Simulation summary

Zr2S (P6_3/mmc, no. 194)
functional: r2SCAN
shear modulus: 67 GPa
Young's modulus: 172 GPa

TlGa32Al15O72 (P3, no. 143)
functional: r2SCAN
density: 5.90 g/cm³
energy above competing phases: 32 meV/atom
cohesive energy: 5.34 eV/atom

ZrNCl (R-3m)
functional: optB86b-vdW
volume: 17.3 Å³/atom
lab value: volume = 17.29 Å³/atom (diffraction)

GaN, Cu dopant on a Ga site (Cu_Ga)
functional: the study of a defect (r2SCAN, against HSE06's band edges)
defect's formation energy in mid-gap, under the growth that favours it: 3.98 eV

LuGa11Al4P16 (I-42m, no. 121)
functional: r2SCANh
energy of formation: -0.62 eV/atom

Sr7Ag8Cr(AsO4)8 (P1, no. 1)
functional: HSE06
energy of formation: -1.65 eV/atom

Ga4SbP3 (Amm2), (124) surface
functional: r2SCAN+rVV10
surface energy: 0.82 J/m2

LaPd2Sb2(100) slab (P4/nmm, no. 129)
functional: r2SCAN+rVV10
surface energy: 1.00 J/m2

Sr2Ga7Ge (P-4m2, no. 115)
functional: r2SCAN+rVV10
shear modulus: 29 GPa
Young's modulus: 74 GPa

ordered GeTe0.25Se0.75 (Pmn2_1, no. 31)
functional: r2SCAN+rVV10
energy of formation: -0.13 eV/atom

Ca24Co5AlO36 (P-3)
functional: r2SCAN+U
density: 3.87 g/cm³
energy above competing phases: 39 meV/atom
states at Fermi level: 0.23 per eV per atom

CsSb4O6I(0001) slab (P6/mmm, no. 191)
functional: band alignment in G0W0 (on r2SCAN's bands)
remark: about 1.0 eV less on a face of like energy
ionisation energy by G0W0 at the most stable face: 7.04 eV
electron affinity by G0W0: 2.85 eV

FeCo3Al2 (P4/mmm, no. 123)
functional: RPBE
remark: on (110)
double layer's capacitance in RPBE: 18.7 μF/cm²
potential of zero charge in RPBE: -0.10 V

CuGaTeSe (Cc, no. 9)
functional: r2SCAN
electronic permittivity by r2SCAN: 10.79

δ-WN
functional: r2SCAN
bulk modulus: 402 GPa
lab value: bulk modulus = 342 GPa (powder, hydrostatic volume compression)

SrNb4O6(001) slab (P4/mmm, no. 123)
functional: r2SCAN
adsorption energy of F by r2SCAN: -1.496 eV

InSbTe3 (Pnma)
functional: r2SCAN+rVV10
energy of formation: -0.24 eV/atom

cubic BaZrO3
functional: HSE06
energy of formation: -3.42 eV/atom
lab value: formation enthalpy = -3.688 eV/atom (cubic perovskite, powder, 298.15 K, bomb calorimetry)

kravtsovite (PdAg2S), (130)-oriented surface
functional: RPBE
surface energy: 0.39 J/m2

Y8Sc23CrO48 (P2, no. 3)
functional: r2SCAN
remark: the magnetic order is undecided
largest atomic moment: 2.45 μB
magnetisation: 0.03 T
lead of parallel spins over the best other order: 0.0 meV per magnetic atom

Dy2Zr2N3 (C2/m, no. 12), neutral missing N atom (v_N)
functional: r2SCAN
remark: 4f moments left out
change of the net moment by a vacancy: 0.00 μB

K2Ag4Se3 (C2/m, no. 12)
functional: HSE06 with spin-orbit coupling
excess of the least direct gap over the band gap by HSE06 with spin-orbit coupling: 0.00 eV
narrowing of HSE06's band gap by spin-orbit coupling: 0.02 eV

TbRuCu (Imma, no. 74)
functional: r2SCAN+rVV10
energy of formation: -0.32 eV/atom

diopside (CaMgSi2O6) (C2/c, no. 15), (110)-oriented surface
functional: r2SCAN
surface energy: 1.06 J/m2

YGaN2 (Pmc2_1, no. 26)
functional: r2SCAN
density: 5.37 g/cm³
energy above competing phases: 216 meV/atom
cohesive energy: 5.22 eV/atom

ordered TiGe0.125Si0.875(11-1) slab (P-1, no. 2)
functional: r2SCAN
work function: 3.95 eV

KSi3As3 (Pbam, no. 55)
functional: HSE06
theoretical least direct gap: 2.08 eV
theoretical band gap with spin-orbit coupling: 2.04 eV

In7GaAs8S32 (I-4)
functional: HSEsol
energy of formation: -0.29 eV/atom

Ta5Te2 (I4/mmm, no. 139), no spin
functional: r2SCAN+rVV10
density: 12.99 g/cm³
cohesive energy: 6.82 eV/atom
states at Fermi level: 0.539 per eV per atom

Gd3BiO3 (C2/m, no. 12)
functional: r2SCAN
energy of formation: -2.96 eV/atom

PtCuAl4(201) slab (P4/mmm, no. 123)
functional: r2SCAN
surface energy: 1.49 J/m2

Hf3SnO8 (P2), neutral Hf vacancy
functional: r2SCAN
change of the net moment by a vacancy: 0.00 μB